## TmFe2In (Fm-3m)
PBEsol results
density of states within about 0.2 eV of the Fermi energy: 2.260 states/eV per atom
⟨v_F⟩: 1.491 10⁵ m/s
spin polarisation near the Fermi level: -73.92 %
isotropic shear modulus μ (Hill approximation): 36.44 GPa
Young's modulus (Voigt–Reuss–Hill average): 96.30 GPa
elastic stiffness constant C11: 123.4 GPa

## Bi3LaO8 (Cm), biaxially strained by +3% in the (100) plane
r²SCAN results
maximum first-shell bond length around lanthanum: 2.698 Å
strain along the (100) plane normal: -1.980 %

## Pd4Sr2As2SbP (P4mm), biaxially strained by +2.4% in the (100) plane
PBEsol results
V/N: 20.8 Å3/atom

## CaH2O2, sheet, -1.5% biaxial strain in its plane
r²SCAN results
calculated band-gap energy: 4.46 eV

## Na2SeO3 (sodium selenite) (P321), biaxially strained by +0.75% in the (0001) plane
PBEsol results
lattice constant a: 5.634 Å
unit cell dimension c: 6.299 Å
crystallographic density D_x: 3.317 g/cc
mean nearest-neighbour (NN) spacing: 1.953 Å
shortest center-to-vertex distance in the Na coordination polyhedron: 2.382 Å
maximum first-shell bond length around sodium: 2.499 Å
measured: unstrained Na2SeO3 (monoclinic, P21/c): density = 3.4 g/cm³

## Fe2Rb3F9 (P63/mmc)
r²SCAN results
largest on-site spin moment: 4.240 μ_B

## HfZrTiN3 (Imm2), -0.75% biaxial strain in the (001) plane
PET-MAD-S 1.6 (machine-learned potential) results
V/N: 11.1 Å3/atom

## CsCl-type OsHf
PBEsol results
remark: without LO-TO splitting
highest Γ-point phonon frequency: 156 cm-1

## Si3C2Ge (Imm2), -4.5% biaxial strain in the (001) plane, other dimensions held
PET-OMat-S (machine-learned potential) results
strain energy E_s: 60.52 meV atom⁻¹
⟨σ_∥⟩ (tension positive): -17.55 GPa

## ReMo2TiS8 (Imm2), uniaxial ε_[100] = +1%, ε_⊥ = 0
PBE+D3(BJ) results
density of states within about 0.4 eV of the Fermi energy: 0.185 states/eV per atom
strain energy E_s: 0.994 meV atom⁻¹
σ (uniaxial, tension positive): 2.109 GPa

## SnCuO2 (P4mm)
PBE+D3(BJ) results
remark: without LO-TO splitting
highest Γ-point phonon frequency: 520 cm-1

## cubic perovskite sodium antimonate
PBE results
V/N: 12.4 Å3/atom
measured: NaSbO3 (R-3): volume = 12.92 Å³/atom (diffraction)

## WNI, two-dimensional crystal
PBEsol results
remark: doubtful
vacuum work function: 5.12 eV

## AlGaZnO4 (Imma), +2.4% biaxial (001) strain at constant perpendicular cell length
PBE+D3(BJ) results
effective mass of electrons: 0.27 m₀

## NiCoGeSi (Pmm2), biaxially strained by -3% in the (100) plane
r²SCAN results
⟨v_F⟩: 3.272 10⁵ m/s
strain energy E_s: 10.78 meV atom⁻¹
⟨σ_∥⟩ (tension positive): -5.077 GPa

## Fe2LiNaP2 (P4mm), biaxially strained by +1% in the (001) plane
PET-MAD-S 1.6 (machine-learned potential) results
strain energy E_s: 1.537 meV atom⁻¹
⟨σ_∥⟩ (tension positive): 1.649 GPa

## Hf2ZnO5 (Cmcm)
SevenNet-l3i5 (machine-learned potential) results
V/N: 13.7 Å3/atom

## InScN2 (P4/mmm)
WC results
remark: doubtful: it includes the strain energy of another functional's geometry
energy relative to the Cm ordering: 17.34 meV atom⁻¹

## Sn2GeSi3N8 (Pm), -1.2% uniaxial strain parallel to [001]
PBE results
maximum first-shell bond length around tin: 2.086 Å
mean lateral strain ε_lat: 0.341 %

## Hf2Ba3O7 (I4/mmm), 1.5 GPa
MACE-MPA-0+D3(BJ) (machine-learned potential) results
V/N: 15.8 Å3/atom

## cubic RbNiF3 (Pm-3m), on the lattice of KNiF3
r²SCAN results
maximum zone-centre phonon frequency ω_max of the modelled cell: 533.3 cm-1
largest on-site spin moment: 1.699 μ_B

## HfZrO4 (HZO) (Cmmm), -0.8% uniaxial strain parallel to [001]
GW (G0W0@PBE) results
calculated lowest direct band-gap energy E_dir: 5.239 eV

## CuLiCl2 (Pmn21)
r²SCAN results
remark: doubtful: it includes the strain energy of another functional's geometry
ΔE_f: -1.30 eV/atom

## paraelectric lithium tantalate
PBEsol results
m_h* (harmonic average over directions): 1.706 m₀